Computed values

## Ba4CoS5 [Pnma, no. 62]
DFT-r2SCAN results
net spin moment: 0.00 μB/atom

## LaGeO2(PO4) [P-1]
r²SCAN+rVV10 results
cell volume per atom: 11.2 Å3/atom

## Sc4ZrO2N4 [C2/m]
DFT-r2SCAN results
net spin moment: 0.00 μB/atom

## Co2B6O9F3(NO3) [P3]
r²SCAN+U+rVV10 results
remark: the magnetic order is undecided
net spin moment: 0.25 μB/atom

## CaCl2 [Fm-3m, no. 225]
a learned potential, on a structure that the potential relaxed and DFT didn't results
MLIP-relaxed volume (no DFT relaxation): 24.57 Å3/atom
E_f (MLIP energy and geometry, not DFT-relaxed): -2.738 eV atom⁻¹
ΔE_MLIP vs. competing phases (MLIP-relaxed, not DFT-relaxed): 35 meV per atom
lab value: CaCl2 (Pnnm): volume = 28.09 Å³/atom (diffraction); CaCl2 (hydrophilite, Pnnm): formation enthalpy = -795 kJ/mol, or -2.7464 eV/atom (298 K)

## NbPt3Si [C2/m]
DFT-r2SCAN results
net spin moment: 0.00 μB/atom

## PmUSn3 [C2/m, no. 12]
DFT-r2SCAN results
formation energy: -0.47 eV atom⁻¹

## MoMnC [P21/c, no. 14]
DFT-PBEsol results
formation energy: -0.09 eV atom⁻¹

## SrNb2O5 [Cmmm, no. 65]
PET-MAD, harmonic, on a structure that the potential relaxed and DFT didn't results
lowest zone-center optical phonon frequency (MLIP, imaginary shown as negative): 88 cm-1
highest Γ-point phonon frequency without LO-TO splitting (machine-learning potential): 630 cm-1
lowest phonon frequency at cell-doubling wavevectors from a machine-learning potential (negative if imaginary): 21 cm-1
imaginary soft-mode frequency from an ML potential (most negative value, 0 if none): 0 cm-1
MLIP maximum phonon frequency: 690 cm-1
average vibrational frequency calculated with a machine-learned force field: 309 cm-1

## K3NaAg4(NO3)4F4 [P1]
derived from DFT (r²SCAN) results
starting DFT (r2SCAN) gap for G0W0: 2.62 eV

## Ni4Mn3Fe2Si3O16 [R3m]
DFT-HSE06 results
calculated direct gap Eg^dir: 2.04 eV

## Ca2MnO3 [R3m, no. 160]
DFT-r2SCAN results
formation energy: -2.71 eV atom⁻¹

## CoGeNS2 [P-3, no. 147]
r²SCAN+rVV10 results
net spin moment: 0.00 μB/atom

## Ti4NbAl [P3m1, no. 156]
DFT-PBEsol results
cell volume per atom: 16.2 Å3/atom

## (1 3 1) NiTh5N4 surface [Cmcm, no. 63], no spin
DFT-r2SCAN results
work function Φ: 2.57 eV

## Ca3Ru [Pnma, no. 62]
DFT-r2SCAN results
ρ: 3.20 g/cc
signed distance to the hull of all other phases (positive above): 112 meV per atom
cohesive energy (E_coh): 3.02 eV atom⁻¹
N(EF): 0.58 per eV per atom

## SrRuO5 [P-1]
DFT-r2SCAN results
cell volume per atom: 15.6 Å3/atom

## Na2CoAlO4 [Imma, no. 74]
DFT-r2SCAN results
cell volume per atom: 9.1 Å3/atom

## Al2NbVTe6 [C2/c, no. 15]
r²SCAN+rVV10 results
ρ: 5.87 g/cc
signed distance to the hull of all other phases (positive above): 104 meV per atom
cohesive energy (E_coh): 3.88 eV atom⁻¹
N(EF): 0.08 per eV per atom

## BaMgSb2 [P-6m2]
r²SCAN+rVV10 results
ρ: 4.91 g/cc
signed distance to the hull of all other phases (positive above): 232 meV per atom
cohesive energy (E_coh): 3.11 eV atom⁻¹
N(EF): 0.22 per eV per atom

## ordered Bi2B9Se0.5S8.5 [P-3m1, no. 164]
r²SCAN+rVV10 results
net spin moment: 0.00 μB/atom

## SrB2O3(OH)2 [P21, no. 4]
r²SCAN, with the LDA for the positron results
bulk positron lifetime: 165 ps

## VCo2Ir [P4/mmm, no. 123]
DFT-r2SCAN results
rigidity modulus: 130 GPa
Young's modulus: 327 GPa

## CuGa3O6 [Pna21, no. 33]
DFT-r2SCAN results
calculated energy gap: 0.93 eV